Calculated properties

HSE06+D3 run on monoclinic SbAsTeSeS (space group P2₁/c) finished: mean atomic volume = 26 A^3/atom
r²SCAN run on U3Au3Sn4 (space group I-43d) finished: mean atomic volume = 25 A^3/atom
r2SCAN+rVV10 run on rhombohedral Zr₆Al₆Sn₂C₉ (space group R3̄m), spin-restricted finished: mean atomic volume = 14 A^3/atom
r²SCAN run on rhombohedral Zr₆In₂C₅ (space group R3̄m) finished: mean atomic volume = 16 A^3/atom
r²SCAN run on InN (space group Pnnm) finished: mean atomic volume = 16 A^3/atom [measured: InN (P63mc): volume 15.39 Å³/atom (diffraction)]
r²SCAN run on trigonal Ti₉GeS₁₆ (space group P3̄m1) finished: mean atomic volume = 19 A^3/atom
r²SCAN run on tetragonal VGeSi (space group P4/nmm) finished: mean atomic volume = 15 A^3/atom
r2SCAN+rVV10 run on triclinic (NH₄)₃CuAl₄(NH₃)F₁₆ (space group P1) finished: mean atomic volume = 8 A^3/atom
r²SCAN run on tetragonal Ca₃Co₂PdN₂ (space group P4̄m2) finished: mean atomic volume = 17 A^3/atom
HSE06 run on GeB4O7 (space group Pmn21) finished: mean atomic volume = 8 A^3/atom
r²SCAN run on hexagonal LaIr₅ (space group P6/mmm) finished: mean atomic volume = 18 A^3/atom [measured: volume 17.68 Å³/atom (diffraction)]
r2SCAN+rVV10 run on tetragonal Cu₂BeGeS₄ (space group I4̄2m) finished: mean atomic volume = 17 A^3/atom
r²SCAN run on orthorhombic Sr₂Mn₂O₄Se (space group Pnma) finished: mean atomic volume = 17 A^3/atom
r2SCAN+rVV10 run on tetragonal zinc metaborate (space group I4̄2d) finished: mean atomic volume = 9 A^3/atom
r²SCAN run on hexagonal Mg₉Al (space group P6̄m2) finished: mean atomic volume = 22 A^3/atom
r²SCAN run on tetragonal Si₅C₄ (space group P4̄m2) finished: mean atomic volume = 12 A^3/atom
r²SCAN run on monoclinic diniobium pentoxide (space group C2) finished: mean atomic volume = 14 A^3/atom [measured: Nb2O5 (C2/c): volume 11.91 Å³/atom (diffraction)]
r²SCAN run on orthorhombic MgB₁₂C₂ finished: mean atomic volume = 7 A^3/atom
r2SCAN+rVV10 run on monoclinic tungsten sulfide selenide (space group C2/m) finished: mean atomic volume = 19 A^3/atom
HSE06+D3 run on rhombohedral YMgNiBi₂ (space group R3m) finished: mean atomic volume = 23 A^3/atom
r²SCAN run on hexagonal CsBa₃La₄Au₁₂Zn₄ (space group P6/mmm) finished: mean atomic volume = 27 A^3/atom
r2SCAN+D4 run on hexagonal GeSb4Te7 (space group P-3m1) finished: mean atomic volume = 32 A^3/atom
r²SCAN run on orthorhombic NdYN₂ (space group Pna2₁) finished: mean atomic volume = 19 A^3/atom
r2SCAN+U run on monoclinic Sr₂AlV₂O₉ (space group P2₁/m) finished: mean atomic volume = 13 A^3/atom
r²SCAN run on cubic Nd₃₂RhBi₁₅Sb₁₆ (space group Pm3̄m) finished: mean atomic volume = 33 A^3/atom
HSE06 run on monoclinic Tl₂Ag₅In₅(SO₄)₁₂ (space group P2/m) finished: mean atomic volume = 15 A^3/atom
r²SCAN run on triclinic LiMgSn₂Ta₃WO₁₆ (space group P1) finished: mean atomic volume = 11 A^3/atom
r2SCAN+rVV10 run on orthorhombic La₂Se₂S (space group Pnma) finished: mean atomic volume = 27 A^3/atom
HSE06 run on tetragonal La₂MoO₆ (space group I4̄2m) finished: mean atomic volume = 16 A^3/atom [measured: volume 14.85 Å³/atom (diffraction)]
r²SCAN run on triclinic CoSc₄AlNb₆O₂₄ (space group P1̄) finished: mean atomic volume = 11 A^3/atom
r2SCAN+rVV10 run on CsNaAgSb (space group P-3m1) finished: mean atomic volume = 32 A^3/atom
r²SCAN run on PdCu6Au6Zn3 (space group P4/mmm) finished: mean atomic volume = 14 A^3/atom